[PBE+D3(BJ)] TiSnS4 [P-3m1], at 3 GPa: calculated band gap = 0.0 eV
[HSE06@PBE] CaMg2Bi2 [P-3m1], +1.5% uniaxial strain along [0001]: calculated band gap = 1.2 eV
[HSE06@PBE] Al₂Ge₂O₅ [P3̄m1], at the lattice parameters of Ge₂Ga₂O₅: calculated band gap = 1.3 eV
[HSE06@PBE] alpha-gallium oxide: calculated band gap = 4.4 eV [lab value: band gap 5.1 eV (α, corundum)]
[HSE06@PBE] Li2W2O7 [P-1], +2% biaxial strain in the (001) plane: calculated band gap = 5.3 eV [lab value: unstrained Li2W2O7 (P-1): optical gap 4.03 eV (powder, absorption onset in UV-Vis diffuse reflectance)]
[PBE0@PBE] CdMg₃S₄ [P4̄3m], biaxially strained by -3% in the (111) plane: calculated band gap = 4.4 eV
[DFT (PBE)] Zr5CN4 [I4/m]: calculated band gap = 0.0 eV
[DFT (PBE)] tetragonal RhTi, biaxially strained by -2% in the (110) plane: calculated band gap = 0.0 eV [lab value: unstrained RhTi (phase not stated): band gap 0 eV (a metal, no gap)]
[GFN1-xTB (tight binding)] O₅Ti₄ [I4/m], under 6 GPa pressure: calculated band gap = 0.0 eV
[DFT (PBE)] Cr₅N₆Ta [P6̄m2], biaxially strained by +1.5% in the (0001) plane: calculated band gap = 0.0 eV
[HSE06@PBE] AlB₃N₄ [C2/m], under 6 GPa pressure: calculated band gap = 3.2 eV
[GFN1-xTB (tight binding)] willemite-II silicon nitride, +2% (001) biaxial strain, out-of-plane dimension fixed: calculated band gap = 4.4 eV [lab value: unstrained Si3N4 (amorphous): band gap 5.0 eV (approximate value)]